{"compound": "LaY15O24", "space_group": "C2", "method": "DFT (r2SCAN)", "energy separation ΔE to the next valence band [eV]": 0.00}
{"compound": "C₂La₂Mo", "space_group": "Pnma", "method": "DFT (r2SCAN)", "formation enthalpy [eV/atom]": -0.23}
{"compound": "Ag₃Ca₄F₁₂Rb", "space_group": "Im-3", "method": "hybrid DFT (HSE06)", "computed direct band gap [eV]": 4.45, "computed SOC-corrected band gap [eV]": 4.34}
{"compound": "Ge₂Ir₂NbTa", "space_group": "Pm", "method": "r2SCAN shifted to the HSE06 gap", "n∞": 4.01, "ion-clamped dielectric constant": 16.1, "refractive index at a wavelength of 589 nm": 4.89, "long-wavelength birefringence": 0.002, "optical birefringence at 589 nm": 0.029, "lowest photon energy with direct absorption coefficient α_dir ≥ 1 μm⁻¹ [eV]": 2.16}
{"compound": "Co(NH₃)₆(SeCN)Cl₂", "space_group": "C2/m", "method": "r2SCAN+rVV10", "mean atomic volume [Å3/atom]": 9.4, "observed": "volume = 9.90 Å³/atom (293 K, diffraction)"}
{"compound": "Co₃Pt₂V₃", "space_group": "Pmmm", "method": "DFT (r2SCAN)", "imaginary part of the interband dielectric function at 3 eV": 23, "imaginary part of the interband dielectric function at 5 eV": 7.7}
{"compound": "C₇H₈BrNO", "space_group": "P-1", "method": "r2SCAN+rVV10", "shortest H–O bond length [Å]": 0.99, "shortest C–H bond length [Å]": 1.08, "shortest C–N bond length [Å]": 1.31, "shortest C–O bond length [Å]": 1.35, "minimum C–C interatomic distance [Å]": 1.38, "shortest C–Br bond length [Å]": 1.91}
{"compound": "B₂Rh₅Sc₂Sn", "space_group": "P4/mbm", "method": "DFT (r2SCAN)", "DOS at EF with SOC [per eV per atom]": 0.20}